DFT (r2SCAN) gives hexagonal Mo₂SnC (P6̄m2, No. 187) (on the lattice of Mo2GaC) a resistivity ρ at 300 K of 30.7 micro-ohm cm.
MS-B86bl predicts that monoclinic Sc₂CuAgSe₄ (Cm, No. 8) (at 3 GPa) has a theoretical E_g^dir of 1.091 eV.
SevenNet-0 (machine-learned potential) gives tetragonal Nb₃Cu₂ (I4/mmm, No. 139) (remark: doubtful: it relaxed to a cell whose proportions differ from the given one's by over 8%) a K_0 of 194 GPa.
DFT (r2SCAN) predicts that B3 BeTe (+0.5% uniaxial strain along [001]) (remark: without LO-TO splitting) has a highest Γ-point phonon frequency of 455 cm^-1. Experiment gives BeTe (F-43m) a highest zone-centre phonon of 461 cm⁻¹ (film, Raman scattering).